compound	symmetry	functional	remark	atomic volume [Å^3/atom]	measured
VCrAs2	Pmc21	MACE-MPA-0 (machine-learned potential)	-	15.1	-
BaSnF4	P4/nmm	PET-OMat-S+D3(BJ) (machine-learned potential)	-	17.5	-
ZrSiC2	P63mc	PBEsol	-	13.1	-
CoCrFeO₄	Imma	rigid-ion Morse (force field)	not the ground state	10.4	-
Ti₂N₂S	Cmc2₁	r²SCAN	-	18.0	-
tetragonal rutile tin dioxide	-	SevenNet-0+D3(BJ) (machine-learned potential)	-	12.4	volume 11.92 Å³/atom (diffraction)
PtNiGeSi	Pmn2₁	PBE	-	14.7	-
shandite-type Ni₃Sn₂S₂	R3̄m	PET-OMat-S (machine-learned potential)	-	16.6	volume 16.25 Å³/atom (diffraction)
Bi3SbSeTe5	Cm	PET-OMAD-S (machine-learned potential)	-	32.2	-
Al3InSb4	P-43m	PBEsol	-	30.5	-
In₂Al₃As₃P₂	Imm2	MACE-MPA-0 (machine-learned potential)	-	24.3	-
wurtzite aluminum arsenide	P6₃mc	PBEsol	-	22.9	AlAs (F-43m): volume 22.67 Å³/atom (diffraction)
ZrVMnOs	F-43m	PBE	-	14.9	-
antifluorite magnesium germanide	Fm3̄m	LDA	-	21.1	-
beta-cobalt	-	PBEsol	-	10.4	volume 11.13 Å³/atom (291 K, diffraction)
Ta3Hf3Ti2Si8	Pmm2	PBE	-	16.4	-
PdPtSiGe	Pmc21	LDA	-	15.2	-
La₂ScAlO₆	R3̄	MACE-MPA-0 (machine-learned potential)	-	12.2	-
stage-1 LiC₆	-	PET-OMat-S (machine-learned potential)	-	8.7	-
InAlN₂	P3m1	PBEsol	-	12.9	-
Al₄P₂NAs	Pm	PBE	-	18.5	-
dhcp aluminum	-	EAM (force field)	-	16.6	Al (Fm-3m): volume 16.60 Å³/atom (diffraction)
SnSiO₄	P2₁2₁2	rigid-ion Morse (force field)	-	10.1	-
Al3GaP4	P-43m	GFN1-xTB (tight binding)	-	21.6	-
Zn₅S₄Te	I4̄m2	Stillinger-Weber (force field)	-	21.7	-
orthorhombic zinc silicon nitride	-	PBE	-	10.6	-
Al₅InPAs₅	Pm	r²SCAN	-	23.3	-
WMoP2I2	Pmc21	rev-vdW-DF2	-	22.2	-
niningerite (magnesium sulfide)	-	PBE+D3(BJ)	-	17.5	volume 17.61 Å³/atom (diffraction)
FeCoB₂	I4̄m2	PBEsol	-	7.7	-
Ga₄P₂AsSb	R3m	PET-OMat-S (machine-learned potential)	-	23.8	-
aluminum tantalate	I4₁md	PBEsol	-	10.3	AlTaO4 (C2/m): volume 11.73 Å³/atom (diffraction)